DFT results

We ran DFT-PBEsol on Nowotny–Juza ZnLiP and found that its lattice parameter a is 5.674 Å, its D_calc is 3.756 g/cm3, its nearest-neighbor distance averaged over all atoms is 2.457 Å and its average distance d_avg from P to the 8 nearest atoms is 2.457 Å. As measured, ZnLiP (F-43m) has a = 5.751 Å (powder, X-ray diffraction).

When nitrogen at the oxygen position (NO) in calcite-type GaBO3 (R-3c, #167) (16.7% N) is calculated with DFT-PBE, the lattice parameter a is 4.680 Å, the c-axis lattice parameter is 14.52 Å, the d_avg (doped site to nearest atom) is 1.465 Å and the change in cell volume per atom is 2.386 %.

We ran DFT-PBE on lithium at the zinc position (LiZn) in tetragonal ZnAg2 (I4/mmm, #139) (1 in 9) and found that its lattice parameter a is 2.948 Å, its c-axis lattice parameter is 11.54 Å, its average bond length at the dopant site (12 nearest neighbors) is 2.826 Å and its change in cell volume per atom is -0.199 %.

When oxygen at the nitrogen position (ON) in rock-salt TiN (Fm-3m, #225) (1 in 16) is calculated with DFT-PBE, the lattice parameter a is 4.254 Å, the average bond length at the dopant site (6 nearest neighbors) is 2.227 Å and the change in cell volume per atom is 0.380 %.

We ran DFT (LDA) on tellurium at the arsenic position (TeAs) (site 5 of 5) in trigonal Al3Ga3PAs5 (P3m1, #156) (1 in 20) and found that its lattice parameter a is 3.984 Å, its c-axis lattice parameter is 19.38 Å, its average bond length at the dopant site (4 nearest neighbors) is 2.650 Å and its change in cell volume per atom is 1.377 %.

We ran DFT-PBEsol on nitrogen at the oxygen position (NO) (site 2 of 2) in tetragonal ZrHfGe2O8 (I-4, #82) (1 in 16) and found that its lattice parameter a is 4.875 Å, its c-axis lattice parameter is 10.53 Å, its d_avg (doped site to nearest atom) is 1.823 Å and its change in cell volume per atom is 0.826 %.

We ran DFT (r2SCAN) on Ga2AlAsSb2 (P3m1) and found that its lattice parameter a is 4.249 Å and its c-axis lattice parameter is 10.38 Å.

We ran DFT-PBE on a thin film exposing the (100) face of WP (about 9 Å thick) and found that its lattice parameter a is 3.269 Å, its b lattice parameter is 6.251 Å, its nearest-neighbor distance averaged over all atoms is 2.451 Å and its vertical distance between the top and bottom atoms is 7.495 Å.

When antimony at the selenium position (SbSe) (site 1 of 2) in rhombohedral Pb4SSe3 (R-3m, #166) (1 in 12) is calculated with DFT-PBEsol, the lattice parameter a is 4.274 Å, the c-axis lattice parameter is 42.10 Å, the average bond length at the dopant site (6 nearest neighbors) is 3.066 Å and the change in cell volume per atom is 0.152 %.

We ran DFT-PBEsol on K2PtH4 (I4/mmm) and found that its lattice parameter a is 5.669 Å and its c-axis lattice parameter is 7.658 Å.

We ran DFT (r2SCAN) on monoclinic Ge2Si (C2/c, #15) and found that its lattice parameter a is 6.844 Å, its b lattice parameter is 11.86 Å, its c-axis lattice parameter is 6.842 Å, its D_calc is 4.399 g/cm3, its nearest-neighbor distance averaged over all atoms is 2.391 Å and its conventional unit cell angle β is 109.4 °.

When SiGe15 (P3m1) is calculated with DFT-PBEsol, the lattice parameter a is 4.002 Å and the c-axis lattice parameter is 26.23 Å.

We ran DFT-PBE on aluminum at the zinc position (AlZn) (next to 4 S) in trigonal Zn3CdS2Se2 (P3m1, #156) (8.33% Al) and found that its lattice parameter a is 4.044 Å, its c-axis lattice parameter is 13.36 Å, its average bond length at the dopant site (4 nearest neighbors) is 2.350 Å and its change in cell volume per atom is 1.569 %.

When Cd substituting for Na in NaGa4 (I4/mmm) (1 in 5) is calculated with DFT-PBEsol, the lattice parameter a is 4.205 Å, the c-axis lattice parameter is 11.26 Å, the average bond length at the dopant site (16 nearest neighbors) is 3.356 Å and the change in cell volume per atom is -0.015 %.

We ran DFT-PBEsol on hexagonal TiZrN2 (P-6m2, #187) and found that its lattice parameter a is 3.046 Å, its c-axis lattice parameter is 5.252 Å, its D_calc is 6.574 g/cm3, its nearest-neighbor distance averaged over all atoms is 2.175 Å and its separation of the closest pair of atoms is 2.154 Å.

We ran DFT-PBE on Mg3Zn2O5 (Immm) and found that its lattice parameter a is 3.036 Å, its b lattice parameter is 4.281 Å and its c-axis lattice parameter is 15.14 Å.

We ran DFT (r2SCAN) on Sb substituting for Pb in A15 Nb3Pb (Pm-3n) (1 in 8) and found that its lattice parameter a is 5.342 Å, its average bond length at the dopant site (12 nearest neighbors) is 2.947 Å and its change in cell volume per atom is -0.460 %.

When Ga substituting for Zn (site 1 of 2) in MgZnO2 (P3m1) (1 in 8) is calculated with DFT-PBE, the lattice parameter a is 3.301 Å, the c-axis lattice parameter is 10.50 Å, the average bond length at the dopant site (4 nearest neighbors) is 1.920 Å and the change in cell volume per atom is 0.835 %.

When Fe substituting for Ti in Ti2ZrCN2 (I4/mmm) (1 in 10) is calculated with DFT-PBEsol, the lattice parameter a is 3.123 Å, the c-axis lattice parameter is 12.94 Å, the average bond length at the dopant site (6 nearest neighbors) is 2.244 Å and the change in cell volume per atom is 0.056 %.

When titanium at the vanadium position (Ti_V) in tetragonal VAlSe4 (I-4, #82) (1 in 5) is calculated with DFT-PBEsol, the lattice parameter a is 5.461 Å, the c-axis lattice parameter is 10.12 Å, the average bond length at the dopant site (4 nearest neighbors) is 2.384 Å and the change in cell volume per atom is -0.069 %.

When BiSb3SeTe5 (P1) is calculated with PBE+D3(BJ), the lattice parameter a is 4.261 Å, the b lattice parameter is 4.261 Å, the c-axis lattice parameter is 19.89 Å, the D_calc is 6.909 g/cm3, the nearest-neighbor distance averaged over all atoms is 3.021 Å and the average distance d_avg from Se to the 6 nearest atoms is 3.006 Å.

We ran DFT-PBE on Fe5Rh4Co (P4/m) and found that its lattice parameter a is 6.638 Å and its c-axis lattice parameter is 2.986 Å.

We ran DFT (LDA) on oxygen at the fluorine position (OF) in tetragonal AuAgF4 (I4/mcm, #140) (12.5% O) and found that its lattice parameter a is 5.503 Å, its c-axis lattice parameter is 10.37 Å, its d_avg (doped site to nearest atom) is 1.921 Å and its change in cell volume per atom is -2.828 %.

We ran DFT (LDA) on Zn substituting for In (site 1 of 2) in GaInAs2 (P3m1) (1 in 8) and found that its lattice parameter a is 4.062 Å, its c-axis lattice parameter is 13.52 Å, its average bond length at the dopant site (4 nearest neighbors) is 2.397 Å and its change in cell volume per atom is -2.090 %.

When rhombohedral Ti2Zr2CN3 (R-3m, #166) is calculated with DFT (r2SCAN), the lattice parameter a is 3.148 Å and the c-axis lattice parameter is 30.77 Å.

When Pd2SiGe (Pmc21) is calculated with DFT-PBEsol, the lattice parameter a is 3.476 Å, the b lattice parameter is 6.174 Å and the c-axis lattice parameter is 5.660 Å.

When trigonal Mo4STe7 (P3m1, #156) is calculated with rev-vdW-DF2, the lattice parameter a is 3.486 Å and the c-axis lattice parameter is 27.71 Å.

When trigonal MoNbSe2Te2 (P3m1, #156) is calculated with rev-vdW-DF2, the lattice parameter a is 3.487 Å and the c-axis lattice parameter is 13.51 Å.

We ran DFT-PBE on Ga2AlAs2P (I-4m2) and found that its lattice parameter a is 4.003 Å, its c-axis lattice parameter is 17.00 Å, its D_calc is 4.234 g/cm3, its nearest-neighbor distance averaged over all atoms is 2.440 Å and its average distance d_avg from As to the 4 nearest atoms is 2.472 Å.

When monoclinic SiS2 (P21/c, #14) is calculated with PBE+D3(BJ), the lattice parameter a is 6.163 Å, the b lattice parameter is 7.710 Å, the c-axis lattice parameter is 5.825 Å, the D_calc is 2.281 g/cm3, the nearest-neighbor distance averaged over all atoms is 2.138 Å and the conventional unit cell angle β is 104.0 °. As measured, SiS2 (Ibam) has a density of 2020 kg/m³, or 2.02 g/cm³ (298 K).

We ran DFT-PBEsol on hexagonal PtSrSb (P-6m2, #187) (under +0.75% of biaxial strain in the (0001) plane (on the ordered crystal's own axes)) and found that its lattice parameter a is 4.545 Å and its c-axis lattice parameter is 4.395 Å. In experiments on unstrained PtSrSb (ordered AlB2 type, P-6m2), a = 4.504, c = 4.507 Å.

When orthorhombic SnSi3O8 (Immm, #71) is calculated with DFT (r2SCAN), the lattice parameter a is 5.645 Å, the b lattice parameter is 6.039 Å and the c-axis lattice parameter is 6.248 Å.